Computed values

Compound & Symmetry & System & lab value & Method & Remark & Result \\
\hline
barium copper silicide Ba$_{2}$CuSi & Cmcm, no. 63 & (100) surface & - & r²SCAN & - & work function φ 2.58 eV \\
RbNbB$_{2}$O$_{6}$ & Cm, no. 8 & - & - & r²SCAN & - & volumetric mass density 3.16 g/cc; E$_{hull}$ (compound itself excluded from the hull) 98 meV atom⁻¹; cohesive energy per atom 6.27 eV/atom \\
cubic phase of BN grown with anion share 1 at 1700 °C and containing beryllium impurities at 10^18.8 per cm³ & - & - & - & VASP (PBEsol) & - & log10 of the hole concentration in cm⁻³ 18.11; supersaturation of the dopant -0.891 eV \\
intermetallic PdPb$_{3}$ (100) & Cmce, no. 64 & - & - & r2SCAN+rVV10 & - & work function φ 3.90 eV \\
calcium gallium nitride Ca$_{3}$GaN$_{3}$ & P6$_{3}$/m, no. 176 & - & - & the study of doping limits (r2SCAN, against HSE06's band edges) & - & lowest Fermi level attainable by p-type doping, referenced to the VBM 0.83 eV; CBM energy minus n-type Fermi-level pinning energy -1.18 eV \\
intermetallic TiGa$_{2}$ & I4$_{1}$/amd, no. 141 & - & - & r²SCAN & - & volumetric mass density 6.74 g/cc; E$_{hull}$ (compound itself excluded from the hull) -25 meV atom⁻¹; cohesive energy per atom 3.94 eV/atom; DOS at E$_{F}$ 0.31 per eV per atom \\
tantalum antimonide Ta$_{2}$Sb & P4/nmm, no. 129 & - & - & r2SCAN+rVV10 & - & volumetric mass density 12.78 g/cc; E$_{hull}$ (compound itself excluded from the hull) 81 meV atom⁻¹; cohesive energy per atom 6.61 eV/atom; DOS at E$_{F}$ 0.40 per eV per atom \\
magnesium rhodium germanide MgRh$_{2}$Ge & Fm$\bar{3}$m, no. 225 & - & - & r²SCAN & - & net magnetic moment μ 0.00 Bohr magnetons per atom \\
BMe(C(F)F)Cl, 100 °C & - & - & - & B3LYP-D3(BJ) & - & transition state energy E$_{TS}$ on the oxide surface 0.12 eV; reaction energy (oxide surface) -0.57 eV \\
intermetallic TiNiPt$_{2}$ & I4/mmm, no. 139 & - & - & r²SCAN & - & formation energy per atom -0.80 eV/atom \\
intermetallic ThNi$_{5}$ & P6/mmm, no. 191 & - & - & GGA-PBE & - & net magnetic moment μ 0.18 Bohr magnetons per atom \\
potassium palladium fluoride K$_{2}$PdF$_{4}$ & I4/mmm, no. 139 & - & - & r2SCAN+rVV10 & - & net magnetic moment μ 0.00 Bohr magnetons per atom \\
lanthanum silicide La$_{3}$Si$_{2}$ & P4/mbm, no. 127 & (110) surface & - & GGA-PBE & - & surface energy 0.93 J m⁻² \\
β-ZrNBr & - & - & ZrNBr (Pmmn): volume 21.37 Å³/atom (diffraction) & r2SCAN+rVV10 & - & mean atomic volume 18.7 Å3/atom \\
GeO2, doped with 10^16.3 cm⁻³ Ga, grown at 800 °C with anion share 1 and 10^−1 bar of hydrogen, annealed at 750 °C & - & - & - & VASP (PBEsol with hybrid band edges) & hydrogen from H2 or its compound with the anion, whichever gives it the lower chemical potential & position of the Fermi level at 300 K 0.558 eV; acceptor ionization energy 0.178 eV; log₁₀ of the solubility C$_{sol}$ in cm⁻³ 17.96; supersaturation of the dopant -0.699 eV \\
LuRhPd2 & P4/mmm & - & - & r²SCAN & - & mean atomic volume 16.3 Å3/atom \\
tungsten germanide WGe$_{2}$ & I4/mmm, no. 139 & (001) surface & - & r2SCAN+rVV10 & - & work function φ 4.64 eV \\
AlN, doped with 10^16 cm⁻³ Mg, grown at 1400 °C with anion share 0.77 & - & - & - & VASP (PBEsol with hybrid band edges) & - & acceptor ionization energy 1.22 eV \\
rubidium platinum arsenide Rb$_{2}$PtAs$_{2}$ & Cmcm, no. 63 & start: r²SCAN & - & GW (G0W0@r2SCAN) & - & calculated E$_{gap}$ 1.13 eV \\
praseodymium nickel phosphide PrNi$_{2}$P$_{2}$ & I4/mmm, no. 139 & - & - & r²SCAN & - & volumetric mass density 7.08 g/cc; DOS at E$_{F}$ 0.34 per eV per atom \\
zinc beryllium sulfide ZnBeS$_{2}$ & Pna2$_{1}$, no. 33 & - & - & DD-RSH-CAM with spin-orbit coupling & - & calculated E$_{gap}$ 5.29 eV \\
calcium nickel silicide CaNiSi$_{2}$ & Cmcm, no. 63 & (110) surface, nonmagnetic calculation & - & r²SCAN & - & work function φ 3.03 eV \\
GaN: GaN with 1 C, 1 Ga and 1 O added, and 2 N removed, in charge state +1, structure 2025d8 & - & - & - & our DFT code (PBEsol) & - & energy change from the start -0.91 eV \\
SnGeO$_{3}$ (0001) & R$\bar{3}$, no. 148 & - & - & vdW-DF-cx & - & surface energy 0.12 J m⁻² \\